Crystal; Space group; Case; experiment; Functional; Volume [Å³/atom]
cubic diamond (C); -; [111] axis strained uniaxially by -2.4%; unstrained C (Fd-3m): volume 5.67 Å³/atom (323 K, diffraction); DFT (LDA); 5
PbSn₃S₈; R3̄; -; -; r2SCAN+rVV10; 26
Cs2SeI4; I4/mmm; -1.2% biaxial strain in the (001) plane; -; r2SCAN+D3(BJ); 50
Cu2CaSiSe4; I-42m; -; -; optB88-vdW; 24
AlGaNi; F4̄3m; -; -; HISS; 15
AlGa₂In₂P₅; I4̄m2; -; -; DFT-r2SCAN; 22
Sr2HfS4; Pbam; -; -; SevenNet-l3i5+D3(BJ) (machine-learned potential); 24
NiRu₃Mo₂; P6̄m2; -; -; PET-OMat-S (machine-learned potential); 14